Simulation summary

Compound & Symmetry & Case & observed & Method & Remark & Computed smallest direct gap [eV] \\
\hline
tetragonal Pb4SSe3 & P4/mmm & - & - & PBE+SOC & doubtful: the gap is so narrow that the bands may be crossed or inverted & 0.071 \\
monoclinic NbTa3O10 & Pm & at 20 GPa & - & GLLB-SC & - & 4.960 \\
hexagonal NaRb5Se3 & P-62m & - & - & r2SCAN & - & 1.554 \\
KF & Fm-3m & - & band gap 11.0 eV & PBEsol & - & 6.190 \\
cubic GeSiO4 & F-43m & - & - & HSEsol & - & 6.243 \\
tetragonal Hf2SrBaO6 & P4/mmm & - & - & PBE & - & 3.976 \\
LiBiO3 & R-3 & on the lattice of LiNbO3 & unstrained LiBiO3 (Pccn): optical gap 1.8 eV (diffuse reflectance) & r2SCAN & - & 1.948 \\
rhombohedral Ga3InO6 & R3 & - & In0.5Ga1.5O3 (alloy, monoclinic beta-Ga2O3 type (dominant), C2/m): band gap 4.55 eV (film) & PBE0@PBE & - & 4.625 \\
rhombohedral GeSi4 & R3m & biaxially strained by +0.75% in the (0001) plane & - & PBEsol & - & 1.055 \\
tetragonal BiAgCs2IBr5 & I4mm & at 6 GPa & - & HSE06@PBE & - & 3.173 \\
orthorhombic Ca3PSb & Pmm2 & biaxially strained by -2.25% in the (010) plane & - & PBE & - & 0.292 \\
Ga2Al4PAs5 & P3m1 & +2.4% shear strain between [0001] and [1-100] & - & PBE+D3(BJ) & - & 1.052 \\
alpha-PbO2-type SnO2 & Pbcn & - & SnO2 (Pbcn): band gap 3.74 eV (film, optical transmission) & PBEsol0 & - & 3.268 \\
rhombohedral Cd5S2SeTe2 & R3m & - & - & r2SCAN & - & 0.367 \\
3R-MoTe2 & R3m & - & MoTe2 (P63/mmc): smallest direct gap 1.06 eV (roughly, as the A exciton's energy, at an unstated temperature, by spectroscopic ellipsometry, on exfoliated multilayer flakes) & LDA (VWN) & - & 1.069 \\
K2NiF4-type MgRb2F4 & I4/mmm & - & - & HSE06@PBE & - & 8.834 \\